DFT results

Formula  Space group  System  measured  Method  Volume [Å³/atom]
MoPd2Cu  Fmmm, orthorhombic  -  -  MACE-MPA-0 (machine-learned potential)  14.5
NiCuAl  Imma  at 4.5 GPa  -  HSE06  12.1
Cr5Si  P-3m1, trigonal  -  -  PBEsol  11.1
MnRhCl6  C2, monoclinic  ferromagnetic alignment  -  r2SCAN+rVV10  22.2
SrMnIrAs2  F222, orthorhombic  -  -  r2SCAN  20.3
CoNiPt2  P-6m2, hexagonal  -  -  SOGGA  12.9
C10Br8N2  P21/c, monoclinic  at a pressure of 2 GPa  -  r2SCAN+D3(BJ)-ATM  18.4
LaTaO4  I41/a, tetragonal  at a pressure of 10 GPa  LaTaO4 (Cmc21) at ambient pressure: volume 13.70 Å³/atom (diffraction)  r2SCAN  13.1
Ga7PAs6  R3m, rhombohedral  -  -  PBEsol  22.3
TiAu5As  P4/mmm, tetragonal  -  -  PET-OMat-S (machine-learned potential)  19.1
Nb2MoO8  Cmm2, orthorhombic  uniaxially strained by -3.6% along [010]  -  HSE06  13.7
SrCd5  F-43m, cubic  -  -  HISS  25.6